formula	space group	case	method	remark	result	experimental value
zinc-blende GeC	F-43m	+2% biaxial strain in the (001) plane	PBE	-	ΔE vs. the undeformed cell 9.999 meV atom⁻¹; avg. in-plane stress (+ = tension) 6.439 GPa	-
Cd7Pd3	Im-3m	at the lattice parameters of Pd3Ga7	PBEsol	-	near-Fermi-level density of states (DOS, window half-width ≈ 0.4 eV) 0.329 states/eV per atom	-
CrF2	P21/c	-1.2% (100) biaxial strain	CHGNet 0.3.0+D3(BJ) (machine-learned potential)	-	ΔE vs. the undeformed cell 0.675 meV atom⁻¹; avg. in-plane stress (+ = tension) -0.563 GPa	-
spinel Cr2CdO4	-	-	LDA	-	highest spin magnetic moment among all atomic sites 3.038 Bohr magnetons	-
HfRuP	P-62m	-	MACE-MPA-0 (machine-learned potential)	-	volume 15.0 A^3/atom	-
cuprite-type Ag2O	-	+1.6% (110) biaxial strain, out-of-plane dimension fixed	MACE-MPA-0+D3(BJ) (machine-learned potential)	without LO-TO splitting	top zone-centre optical mode 490 1/cm	unstrained Ag2O (Pn-3m): highest zone-centre phonon = 540 cm⁻¹ (powder, 300 K, far-infrared absorption)
ordered W0.5Mo0.5O3	P4cc	-	PBEsol	doubtful	effective mass of electrons 0.25 m_0	-
Ta3SbS10	P4mm	-	MACE-MPA-0 (machine-learned potential)	without LO-TO splitting	top zone-centre optical mode 487 1/cm	-
Pb4Pt	Ccce	-	PET-MAD-S 1.6 (machine-learned potential)	-	bulk modulus B 39 GPa	-
SnZrPb2O6	Pmm2	-	PBEsol	-	computed Eg 2.68 eV	-
In6As5Sb	P3m1	-4.5% biaxial strain in the (11-20) plane	PBEsol	-	cell length a 4.255 angstrom; cell length c 20.41 angstrom; mass per unit volume 5.912 g/cc; average nearest-neighbour interatomic distance 2.590 angstrom; minimum first-shell coordination distance d_min of Sb 2.704 angstrom; distance from Sb to its farthest first-shell neighbor 2.746 angstrom	-
pre-perovskite TiPbO3	-	-0.75% (001) biaxial strain	PBE	-	ε⊥ (normal to the (001) plane) 0.386 %	-